monoclinic RhPdAuIn2 in #10, (100) slab; r2SCAN+rVV10; surface energy σ: 1.41 J m-2
monoclinic TmCuW2O8 in #13; DFT-HSE06; volume per atom: 12.2 Å³ per atom [experiment: volume = 12.11 Å³/atom (diffraction)]
cubic Th3ZrNi4Sn4 in #215; DFT-HSE06; theoretical bandgap: 0.33 eV
monoclinic Cu3Sn4I in #12; r2SCAN+rVV10; net spin moment: 0.00 Bohr magnetons per atom
rhombohedral Sr6WO6F6 in #148, (3-1-21) slab; r2SCAN+rVV10; surface energy σ: 0.70 J m-2
4H-gallium monoarsenide, H interstitial; DFT-r2SCAN; Eb of one added H atom: -1.92 eV; net cell magnetic moment change ΔM for one added H atom: 0.00 μB
normal spinel magnesium orthostannate in #227; DFT-HSE06; ΔEf: -2.30 eV per atom
cubic ordered K6Mg0.75Hg0.25I8 in #221; DFT-HSE06; theoretical band-gap energy (incl. SOC): 2.85 eV
rhombohedral calcium metavanadate in #148; DFT-r2SCAN; net spin moment: 0.00 Bohr magnetons per atom
tetragonal La2YGa in #123; DFT-r2SCAN; shear modulus: 31 GPa; modulus of elasticity: 74 GPa
trigonal Sb3TeBr7 in #156; vdW-DF3-opt2; density ρ: 4.79 g/cc; E_hull (compound itself excluded from the hull): 15 meV per atom
trigonal NdBeB2ON3 in #159, (10-10) slab; DFT-r2SCAN; surface energy σ: 1.74 J m-2
tetragonal AcAg16Ga8Al7Se32 in #81; HSEsol; net spin moment: 0.00 Bohr magnetons per atom
monoclinic BaSc2Te4 in #10, (111) slab; DFT-r2SCAN; ionization energy: 4.78 eV
Li4Fe3Cr3V2O16 in P-1; r2SCAN+U; bulk modulus: 122 GPa
orthorhombic CaVO3 in #62; DFT-r2SCAN; ΔEf: -3.02 eV per atom
Bi2W2O9 in Pbcn, interstitial Cl; the study of a defect (r2SCAN, against HSE06's band edges); defect formation energy at mid-gap under the most favorable growth conditions: 3.70 eV; E_f(Cl_i) at EF = E_VBM + Eg/2 with μ_Cl at its elemental value: 2.50 eV
rhombohedral Bi5Ir3Mo12O48 in #146; DFT-r2SCAN; ΔEf: -1.79 eV per atom
trigonal BaMg2N2 in #164; DFT-r2SCAN; electronic contribution to the dielectric constant from r2SCAN: 6.25
Mn3FeSb4 in P-3m1; DFT-r2SCAN; net spin moment: 1.75 Bohr magnetons per atom
tetragonal Hg5In2S8 in #119; r2SCAN+rVV10; density ρ: 6.51 g/cc; E_hull (compound itself excluded from the hull): 52 meV per atom; cohesive energy Ec: 2.62 eV per atom
monoclinic Cs6Tl2YTe4F23 in #12; r2SCAN+rVV10; ΔEf: -2.68 eV per atom
monoclinic As2TeSe2 in #12; r2SCAN+rVV10; density ρ: 5.53 g/cc; E_hull (compound itself excluded from the hull): 1 meV per atom; cohesive energy Ec: 2.89 eV per atom
monoclinic Sc5Hf6N12 in #12; DFT-r2SCAN; adsorption energy E_ads of H at the r2SCAN level: -0.34 eV